Calculated properties

Compound & Space group & Case & Theory & Remark & Cell volume per atom [Å^3/atom] & experiment \\
\hline
Mo4GaPbC2 & P-6m2 & - & r²SCAN & - & 14.4 & - \\
strontium orthovanadate & R-3m & -0.75% uniaxial strain along [1-100] & r²SCAN & - & 14.1 & unstrained Sr3V2O8 (R-3m): volume = 14.10 Å³/atom (diffraction) \\
Pt10PbSi & Pmmm & - & HSE06 & - & 15.5 & - \\
Ir4Rh5Ni & P4/mmm & -1.5% uniaxial strain along [001] & MACE-MPA-0 (machine-learned potential) & - & 13.9 & - \\
Mg5Ir6Al & Immm & - & N12 & - & 14.3 & - \\
BaPd2Si2 & P4/nmm & - & GGA-PBEsol & - & 19.4 & - \\
Ti5CrSn2O & Cm & - & r²SCAN & - & 15.4 & - \\
Ti2AlRuN4 & P-6m2 & - & r²SCAN & - & 9.6 & - \\
rock-salt mercuric selenide & - & at 1.5 GPa & mBEEF & - & 23.1 & HgSe (F-43m) at ambient pressure: volume = 27.98 Å³/atom (diffraction) \\
V3Te4 & R-3 & - & GGA-PBEsol & - & 23.0 & V3Te4 (C2/m): volume = 22.29 Å³/atom (diffraction) \\
Sc2AsBi & P4/mmm & - & r²SCAN & - & 24.0 & - \\
C14H12Cl6Si2 & P-1 & - & rVV10 & doubtful: the cell isn't fully relaxed & 13.0 & volume = 13.78 Å³/atom (293 K, diffraction) \\